| Formula | Space group | Case | expt. | Theory | Remark | Result |
|---|---|---|---|---|---|---|
| Ga₂Al₂NP₃ | #1 | neutral gallium vacancy defect (Vac_Ga) (next to 4 P), 32-site supercell | - | HSE06 hybrid DFT | - | computed largest energy gap near the Fermi level 0.452 eV; computed gap between the highest occupied and lowest unoccupied levels 0.000 eV |
| cesium palladium hydride Cs₂PdH₂ | #139 | neutral cesium vacancy defect (Vac_Cs), 25-site supercell | - | r²SCAN+D3(BJ)-ATM | - | computed largest energy gap near the Fermi level 1.697 eV; computed gap between the highest occupied and lowest unoccupied levels 0.000 eV |
| CsOsNO₃ | #62 | - | - | HSE06 hybrid DFT | - | computed largest energy gap near the Fermi level 4.501 eV; computed gap between the highest occupied and lowest unoccupied levels 4.501 eV |
| mercury thallium fluoride HgTl₂F₂ | #139 | neutral antisite mercury on the thallium sublattice (Hg_Tl), 25-site supercell | - | HSE06 hybrid DFT | - | computed largest energy gap near the Fermi level 0.798 eV; computed gap between the highest occupied and lowest unoccupied levels 0.000 eV |
| CaGeO₃ perovskite | #62 | zinc dopant on a calcium site (Zn_Ca), with 12.5% zinc | - | r²SCANh | - | computed largest energy gap near the Fermi level 3.839 eV; computed gap between the highest occupied and lowest unoccupied levels 3.839 eV |
| cadmium rhodium oxide CdRh₂O₄ | #141 | iridium dopant on a rhodium site (Ir_Rh), 1 of 8 replaced | - | HSE06 hybrid DFT | - | computed largest energy gap near the Fermi level 2.215 eV; computed gap between the highest occupied and lowest unoccupied levels 2.215 eV |
| HgZn₄S₂Te₃ | #8 | - | - | r²SCAN+D3(BJ) | - | computed largest energy gap near the Fermi level 0.892 eV; computed gap between the highest occupied and lowest unoccupied levels 0.892 eV |
| calcium magnesium titanium oxide CaMgTi₂O₆ | #146 | neutral calcium vacancy defect (Vac_Ca), 40-site supercell | - | HLE17 | - | computed largest energy gap near the Fermi level 2.093 eV; computed gap between the highest occupied and lowest unoccupied levels 1.043 eV |
| ZnIn₂SSe₃ | #1 | bromine dopant on a selenium site (Br_Se) (site 2 of 3), 1 of 15 replaced | - | HSE06 hybrid DFT | - | computed largest energy gap near the Fermi level 1.905 eV; computed gap between the highest occupied and lowest unoccupied levels 0.000 eV |
| Ge₈S₃SeTe₄ | #8 | antimony dopant on a germanium site (Sb_Ge) (site 6 of 8), with 4.17% antimony | - | DFT-LDA | - | computed largest energy gap near the Fermi level 0.242 eV; computed gap between the highest occupied and lowest unoccupied levels 0.000 eV |
| Cs₂Ca₂PAs | #99 | - | - | HSE06 hybrid DFT | - | computed largest energy gap near the Fermi level 2.319 eV; computed gap between the highest occupied and lowest unoccupied levels 2.319 eV |
| wolframite-type GaTaO₄ | #13 | phosphorus dopant on a gallium site (P_Ga), 1 of 4 replaced | undoped GaTaO4 (P2/c): band gap = 4.61 eV (powder, diffuse reflectance) | DFT-LDA | - | computed largest energy gap near the Fermi level 1.494 eV; computed gap between the highest occupied and lowest unoccupied levels 1.494 eV |
| CsLiSeO₄ | #216 | neutral lithium vacancy defect (Vac_Li), 56-site supercell | - | CAM-B3LYP | - | computed largest energy gap near the Fermi level 6.311 eV; total magnetic moment per cell 1 μ_B; largest on-site spin moment 0.132 μ_B |
| Sr-åkermanite (Sr₂MgSi₂O₇) | - | calcium dopant on a magnesium site (Ca_Mg), 1 of 4 replaced | undoped Sr2MgSi2O7 (P-421m): optical gap = 7.0 eV (roughly, between 10 K and room temperature, from the excitation spectra of Eu²⁺) | GW (G0W0 from r²SCAN) | - | computed largest energy gap near the Fermi level 6.913 eV; computed gap between the highest occupied and lowest unoccupied levels 6.913 eV |
| calcium titanium fluoride CaTiF₅ | #15 | sulfur dopant on a fluorine site (S_F) (site 1 of 3), 1 of 20 replaced | - | HISS | doubtful | computed largest energy gap near the Fermi level 1.564 eV |
| TiSn3S8 | P3m1 | - | - | r²SCAN+D3(BJ) | - | computed largest energy gap near the Fermi level 0.790 eV; computed gap between the highest occupied and lowest unoccupied levels 0.790 eV |